DFT results

[HSE06 hybrid DFT] Rb5H3Cl2 [C2/m], V_{Rb}^{0} center (12-fold site), supercell size: 30 atoms: calculated widest band gap in the vicinity of the Fermi level = 4.042 eV, calculated energy gap between occupied and unoccupied states = 0.000 eV, net spin magnetic moment per cell = 1 μ_B, maximum site-projected spin moment = 0.262 μ_B
[r2SCAN0] ZrTiGe4O12 [C2], V_{O}^{0} center (site 2 of 6), supercell size: 36 atoms: calculated widest band gap in the vicinity of the Fermi level = 4.447 eV, calculated energy gap between occupied and unoccupied states = 4.447 eV
[HSE06 hybrid DFT] SiO2 [P-1], Pt substituting for Si (site 1 of 2), 1 in 12: calculated widest band gap in the vicinity of the Fermi level = 2.200 eV, calculated energy gap between occupied and unoccupied states = 1.894 eV, net spin magnetic moment per cell = 2 μ_B, maximum site-projected spin moment = 0.977 μ_B [measured: undoped SiO2 (P3121): band gap 8.6 eV (XPS valence edge plus core-level electron energy loss onset)]
[PBEsol+D3(BJ)] LiCa3SbO6 [R-3c], Zn substituting for Ca, 1 in 12: calculated widest band gap in the vicinity of the Fermi level = 3.283 eV, calculated energy gap between occupied and unoccupied states = 3.283 eV
[HSE06 hybrid DFT] In4ClI3 [Cmmm], Pd_{In} center (next to 1 Cl and 5 I), 1 in every 16 substituted (remark: doubtful: the cells may differ in a second way, such as a distortion that only some of them made, so their differences needn't come from the stated change): calculated widest band gap in the vicinity of the Fermi level = 1.194 eV, calculated energy gap between occupied and unoccupied states = 1.194 eV
[r2SCAN meta-GGA] wolframite-type ScNbO4 [P2/c], Re substituting for Nb, 12.5% Re: calculated widest band gap in the vicinity of the Fermi level = 2.303 eV, calculated energy gap between occupied and unoccupied states = 0.645 eV [measured: ScNbO4 (P2/c): optical gap 4.8 eV (from a fit with excitons, not a Tauc plot, at room temperature, by diffuse reflectance, on a powder)]
[vdW-DF-cx] Pb2Bi2Se5 [P-3m1]: calculated widest band gap in the vicinity of the Fermi level = 0.555 eV, calculated energy gap between occupied and unoccupied states = 0.555 eV
[DD-RSH-CAM] Ca4Sn3GeN8 [R-3m], He_{i}^{0} center, supercell size: 32 atoms: calculated widest band gap in the vicinity of the Fermi level = 2.909 eV, calculated energy gap between occupied and unoccupied states = 2.909 eV
[DFT-LDA] GaAl3As4 [R3m], Pb_{Al} center (site 4 of 6), 1 in every 18 substituted (remark: doubtful): calculated widest band gap in the vicinity of the Fermi level = 0.558 eV [measured: undoped Ga0.25Al0.75As (alloy, F-43m): band gap 2.0 eV (300 K, indirect, Schottky barrier photoresponse)]
[HSE06 hybrid DFT] InGa7Sb8 [Pmm2], neutral In-on-Ga antisite (site 3 of 5), 32-atom cell: calculated widest band gap in the vicinity of the Fermi level = 0.729 eV, calculated energy gap between occupied and unoccupied states = 0.729 eV
[HSE06 hybrid DFT] CaHfV2O8 [I-4m2]: calculated widest band gap in the vicinity of the Fermi level = 4.025 eV, calculated energy gap between occupied and unoccupied states = 4.025 eV
[r2SCAN+rVV10] Rb2AsP2 [Fmmm], Sn_{As} center, 1 in every 6 substituted (remark: doubtful: the moment doesn't fit the electron count, so bands are partly filled on this k-mesh): calculated widest band gap in the vicinity of the Fermi level = 0.691 eV, calculated energy gap between occupied and unoccupied states = 0.000 eV
[HSE12+SOC] BaCuN [P-1]: calculated widest band gap in the vicinity of the Fermi level = 0.970 eV, calculated energy gap between occupied and unoccupied states = 0.970 eV
[DD-RSH-CAM] Na2MgZrSe4 [P2/m]: calculated widest band gap in the vicinity of the Fermi level = 1.674 eV, calculated energy gap between occupied and unoccupied states = 1.674 eV
[DFT (PBEsol)] Cd4Hg3ZnS8 [Pm]: calculated widest band gap in the vicinity of the Fermi level = 0.396 eV, calculated energy gap between occupied and unoccupied states = 0.396 eV
[CAM-B3LYP] cation-ordered rocksalt lithium orthoniobate: calculated widest band gap in the vicinity of the Fermi level = 8.846 eV, calculated energy gap between occupied and unoccupied states = 8.846 eV
[mBJ] Ag2ZnSiO4 [Pc], Mg_{Si} center, 1 in every 4 substituted: calculated widest band gap in the vicinity of the Fermi level = 2.001 eV, calculated energy gap between occupied and unoccupied states = 0.000 eV
[DFT-LDA] In2TeSe [P3m1], neutral In vacancy (site 3 of 4), 32-atom cell: calculated widest band gap in the vicinity of the Fermi level = 0.225 eV, calculated energy gap between occupied and unoccupied states = 0.000 eV
[DFT (PBEsol)] Ta4Co5Sb5 [I-4], Pd_{Co} center (7-fold site), 1 in every 10 substituted: calculated widest band gap in the vicinity of the Fermi level = 1.050 eV, calculated energy gap between occupied and unoccupied states = 0.000 eV
[DFT (PBEsol)] Bi2MoO6 [P42/mnm], Sb_{Bi} center, 1 in every 8 substituted: calculated widest band gap in the vicinity of the Fermi level = 0.706 eV, calculated energy gap between occupied and unoccupied states = 0.706 eV [measured: undoped Bi2MoO6 (Pca21): band gap 2.8 eV]
[GAM] BaZn2O3 [Immm], In_{Zn} center, 5.56% In doping: calculated widest band gap in the vicinity of the Fermi level = 1.561 eV, calculated energy gap between occupied and unoccupied states = 0.000 eV
[r2SCAN meta-GGA] calcium metagermanate perovskite [Pnma], Se_{O} center (4-fold site), 1 in every 24 substituted: calculated widest band gap in the vicinity of the Fermi level = 1.801 eV, calculated energy gap between occupied and unoccupied states = 1.801 eV
[HSE06 hybrid DFT] Rb3FeO3 [C2/m], Sn_{Fe} center, 1 in every 6 substituted: calculated widest band gap in the vicinity of the Fermi level = 1.362 eV, calculated energy gap between occupied and unoccupied states = 1.319 eV, net spin magnetic moment per cell = 4 μ_B, maximum site-projected spin moment = 3.855 μ_B
[HISS] MgZn3Se4 [P-43m], neutral Mg vacancy, 32-atom cell: calculated widest band gap in the vicinity of the Fermi level = 2.788 eV, calculated energy gap between occupied and unoccupied states = 0.000 eV
[DSH] SrUSe2O8 [P-1], V_{O}^{0} center (site 2 of 8), supercell size: 24 atoms (remark: doubtful): calculated widest band gap in the vicinity of the Fermi level = 3.675 eV
[HSE06 hybrid DFT] tetragonal InTe [I4/mcm] (remark: doubtful): calculated widest band gap in the vicinity of the Fermi level = 0.417 eV, calculated energy gap between occupied and unoccupied states = 0.417 eV [measured: band gap 0.4 eV (tetragonal TlSe-type, 77 K, scanning tunnelling spectroscopy)]
[HSE06 hybrid DFT] Ca2LaBiO6 [R-3], S_{O} center, 16.7% S doping: calculated widest band gap in the vicinity of the Fermi level = 2.650 eV, calculated energy gap between occupied and unoccupied states = 2.650 eV
[HSEsol] Ga4TeSeS2, sheet: calculated widest band gap in the vicinity of the Fermi level = 2.270 eV, calculated energy gap between occupied and unoccupied states = 2.270 eV
[r2SCAN meta-GGA] Cd2Zn4S3Se3 [Pm], In substituting for Zn (site 1 of 4), 1 in 8: calculated widest band gap in the vicinity of the Fermi level = 1.249 eV, calculated energy gap between occupied and unoccupied states = 0.000 eV
[HSE06 hybrid DFT] Sc2CrSbO8 [Cmmm]: calculated widest band gap in the vicinity of the Fermi level = 1.585 eV, calculated energy gap between occupied and unoccupied states = 1.585 eV, maximum site-projected spin moment = 1.110 μ_B
[HSE06 hybrid DFT] BaN3Cl [P21/m]: calculated widest band gap in the vicinity of the Fermi level = 5.415 eV, calculated energy gap between occupied and unoccupied states = 5.415 eV
[r2SCAN meta-GGA] SnSb2Te4 [R-3m], Cd_{Sb} center, 1 in every 8 substituted: calculated widest band gap in the vicinity of the Fermi level = 0.576 eV, calculated energy gap between occupied and unoccupied states = 0.000 eV